## Co2In3 [P-3m1], Zn substituting for Co, 1 in 12
HSE06 results
remark: doubtful: the cells may differ in a second way, such as a distortion that only some of them made, so their differences needn't come from the stated change
average DOS within approximately ±0.4 eV of the Fermi level: 0.260 states/eV per atom
spin polarization near E$_{F}$: -29.70 %
cell spin magnetic moment: 13.67 μB
largest single-site spin moment (m$_{max}$): 1.759 μB

## Cs$_{2}$ZnSnTe$_{4}$ [I$\bar{4}$2m, tetragonal]
GAM results
conduction-band effective mass: 0.50 mₑ

## TaVGe [Pnma], (010) surface, 5.1 Å film
PBEsol results
net spin moment: 0.21 Bohr magnetons per atom

## Ba$_{2}$Bi [I4/mmm, tetragonal], neutral point defect V$_{\mathrm{Bi}}$, cell size N$_{atoms}$ = 30
HSE06 results
average DOS within approximately ±0.4 eV of the Fermi level: 0.592 states/eV per atom

## Ru$_{7}$SSi$_{8}$ [P1, triclinic], intermediate pair
PET-MAD-S 1.6 (machine-learned potential) results
remark: doubtful: a label or description may not fit the structure that was computed
defect–defect interaction energy (negative if attractive): -0.088 eV

## CoIn$_{8}$ [P$\bar{6}$2m, hexagonal]
r2SCAN results
V/N: 23.4 Å³/atom

## SrMgAu$_{2}$Ga$_{2}$ [P$\bar{3}$m1, trigonal], (10$\bar{1}$0) surface plane, 15.4 Å thick film
LDA results
work function: 4.52 eV

## KRuO4 [I41/a]
MACE-MPA-0 (machine-learned potential) results
V/N: 19.2 Å³/atom
experimental value: volume = 17.03 Å³/atom (diffraction)